Computed values

formula	symmetry	system	method	remark	CBM effective mass [m_e]	measured
PbH2	P4_12_12, no. 92	-	GGA-PBEsol	-	0.40	-
TiO2(B)	-	biaxial ε∥ = +0.8%, (001) plane	AM05	-	2.15	unstrained TiO2 (anatase, I41/amd): electron mass = 1 m_e (smallest effective mass, slightly oxygen-deficient)
Al3SbAs2	P3m1, no. 156	-	GGA-PBE	-	0.09	-
HfGeO4	Cmmm	-	DFT-LDA	-	0.36	-
InGaZnO4	R3m, no. 160	-	PBE+D3	-	0.18	InGaZnO4 (R-3m): electron mass = 0.2 m_e (Seebeck coefficient against carrier density)
Cs3KRb2Cl3Br3	Cmm2	+2.4% biaxial strain in the (010) plane	GGA-PBE	-	0.36	-
SnSi5C6	Cm, no. 8	+1.5% axial strain in the [001] direction	GGA-PBE	-	0.40	-
MgZnO2	P3m1	-0.8% uniaxial strain along [0001]	GGA-PBE	-	0.26	-
CuAlTi2O6	R3, no. 146	biaxial ε∥ = -2.25%, (0001) plane	r²SCAN	doubtful	2.97	-
ordered Ge0.5Si0.5O2	Cm, no. 8	biaxial ε∥ = -1%, (100) plane	GGA-PBE	-	0.65	-
SnPbZrTiO6	Imm2, no. 44	biaxial ε∥ = +1.2%, (001) plane	GGA-PBEsol	doubtful	0.90	-
GaSe	-	two-dimensional structure	r²SCAN	-	0.17	-